{"formula": "Pd₃Sn", "sg": "P6₃/mmc", "case": "using the Ag₃Sn cell parameters", "xc": "SCAN+rVV10", "computed band gap [eV]": 0.00}
{"formula": "CePtSi", "sg": "I4₁md", "xc": "SevenNet-0 (machine-learned potential)", "mean atomic volume [Å³ per atom]": 21.0}
{"formula": "WTa₃Te₈", "sg": "P-6m2", "xc": "rev-vdW-DF2", "mean atomic volume [Å³ per atom]": 26.6}
{"formula": "PbCdSnS₃", "sg": "Imm2", "xc": "PET-OMat-S (machine-learned potential)", "formation enthalpy [eV atom⁻¹]": -0.48}
{"formula": "TaS₂", "sg": "R3m", "case": "under 6 GPa pressure", "xc": "rVV10", "DOS within ~0.2 eV of EF [states/eV per atom]": 0.777, "average band velocity magnitude at EF [10⁵ m/s]": 2.749}
{"formula": "Ga₄Al₄Te₃SeS₄", "sg": "P3m1", "case": "uniaxial [11-20] strain of -4.5%, laterally clamped", "xc": "rev-vdW-DF2", "me* [m₀]": 0.44}
{"formula": "Mg₈S₅Se₂Te", "sg": "P3m1", "xc": "rMS-RPBEl", "me* [m₀]": 0.27}
{"formula": "InGa6N7", "sg": "R3m", "case": "-0.5% uniaxial strain along [1-100]", "xc": "DFT (PBEsol)", "computed min. direct gap [eV]": 0.678}
{"formula": "In₄Al₃P₅As₂", "sg": "R3m", "case": "under 4 GPa pressure", "xc": "HSE06 hybrid DFT", "computed min. direct gap [eV]": 2.057}
{"formula": "Ta₅W₄Ru", "sg": "P4/mmm", "xc": "PET-OMat-S (machine-learned potential)", "remark": "without LO-TO splitting", "top zone-centre optical mode [cm^-1]": 205}
{"formula": "OsCl₂F₆", "sg": "R-3", "xc": "rev-vdW-DF2", "mean atomic volume [Å³ per atom]": 17.4}
{"formula": "C₈H₆O₂", "sg": "P2₁/c", "xc": "rVV10", "mean atomic volume [Å³ per atom]": 9.9}
{"formula": "IrSbP", "sg": "P2₁/c", "case": "(001)-plane biaxial strain: +0.8%", "xc": "DFT (PBEsol)", "me* [m₀]": 0.49}
{"formula": "YbRuIn₂", "sg": "Cmcm", "case": "using the YbNiIn₂ cell parameters", "xc": "DFT (PBEsol)", "DOS within ~0.2 eV of EF [states/eV per atom]": 1.421}
{"formula": "Fe₃Pd₂Pt₄Ni₃", "sg": "P2/m", "xc": "HSE06 hybrid DFT", "computed band gap [eV]": 0.00}
{"formula": "Co₂Pt₂PdNi", "sg": "P4mm", "case": "(001)-plane biaxial strain: +0.75%", "xc": "DFT (PBEsol)", "unit-cell parameter a [angstrom]": 2.679, "unit cell dimension c [angstrom]": 10.78, "ρ [g/cc]": 14.45, "average nearest-neighbor distance [angstrom]": 2.601, "shortest Pd–neighbor distance in the first coordination shell [angstrom]": 2.590, "longest Pd bond length in the first coordination shell [angstrom]": 2.679}
{"formula": "MgBe₃Ge₄P₈", "sg": "C2", "case": "(001)-plane biaxial strain: -2.25%", "xc": "r2SCAN meta-GGA", "mean atomic volume [Å³ per atom]": 18.0}
{"formula": "AuCoS2", "sg": "R-3m", "xc": "PBEsol+DMFT", "maximum PM-phase persistent d-shell moment [μ_B]": 0.032, "maximum instantaneous local moment of a d shell [μ_B]": 1.259}
{"formula": "HfNiAl", "sg": "P-62m", "case": "uniaxial [1-100] strain of -3.6%, laterally clamped", "xc": "r2SCAN meta-GGA", "remark": "doubtful", "ΔE vs. the undeformed cell [meV/atom]": 17.14}
{"formula": "IrCoAl2", "sg": "P4/mmm", "case": "+2% biaxial strain in the (001) plane", "xc": "DFT (PBEsol)", "magnetic moment [μ_B/atom]": 0.06}
{"formula": "C₂₄H₁₆S₂", "sg": "P2₁/c", "xc": "DD-r²SCANH", "computed band gap [eV]": 3.29}
{"formula": "β-CoGa", "case": "(111)-plane biaxial strain: -0.75%", "xc": "r²SCAN+rVV10", "mean atomic volume [Å³ per atom]": 11.3, "experiment": "unstrained CoGa (Pm-3m): volume 11.98 Å³/atom (diffraction)"}
{"formula": "PbBi2O6", "sg": "P-31m", "xc": "MACE-MPA-0 (machine-learned potential)", "remark": "without LO-TO splitting", "top zone-centre optical mode [cm^-1]": 557}
{"formula": "ScPo", "sg": "P63/mmc", "xc": "DFT (PBEsol)", "DOS within ~0.2 eV of EF [states/eV per atom]": 0.932}
{"formula": "ZrS", "sg": "P4/nmm", "xc": "RPA@r²SCAN", "remark": "doubtful: it includes the strain energy of another functional's geometry", "formation enthalpy [eV atom⁻¹]": -1.71}
{"formula": "NbCu₂Co", "sg": "P4/mmm", "xc": "DFT-LDA", "DOS within ~0.2 eV of EF [states/eV per atom]": 1.100, "average band velocity magnitude at EF [10⁵ m/s]": 3.016}
{"formula": "AuCu₅Sn₆", "sg": "C2/m", "xc": "PET-MAD-S 1.6 (machine-learned potential)", "Hill-averaged shear modulus GH [GPa]": 27.78, "Hill-averaged Young's modulus [GPa]": 75.05, "Poisson's ratio (Hill)": 0.351, "polycrystalline longitudinal sound velocity [km s⁻¹]": 3.717, "transverse sound velocity vt of the polycrystalline aggregate [km s⁻¹]": 1.782, "Debye temperature from elastic constants [K]": 222.0}
{"formula": "CuP₂CrSe₆", "sg": "C2", "xc": "DFT-LDA", "remark": "doubtful: it includes the strain energy of another functional's geometry", "formation enthalpy [eV atom⁻¹]": -0.15}
{"formula": "La₃Cu₂O₇", "sg": "I4/mmm", "xc": "PBEsol+DMFT", "maximum PM-phase persistent d-shell moment [μ_B]": 0.199, "maximum instantaneous local moment of a d shell [μ_B]": 0.933, "mass enhancement m*/m": 1.715}
{"formula": "Hf₄Ga₃Al", "sg": "Pmm2", "xc": "r2SCAN meta-GGA", "formation enthalpy [eV atom⁻¹]": -0.55}
{"formula": "Au₂HgGeS₄", "sg": "Pmn2₁", "xc": "r2SCAN meta-GGA", "mean atomic volume [Å³ per atom]": 23.6}
{"formula": "PuMg2", "sg": "Fd-3m", "xc": "DFT (PBEsol)", "ρ [g/cc]": 6.582, "average nearest-neighbor distance [angstrom]": 3.137, "unit-cell parameter a [angstrom]": 8.391, "mean distance between the magnesium site and the 6 closest atoms [angstrom]": 2.967, "experiment": "PuMg2 (CaF2 type, Fm-3m): density 4.83 g/cm³ (X-ray)"}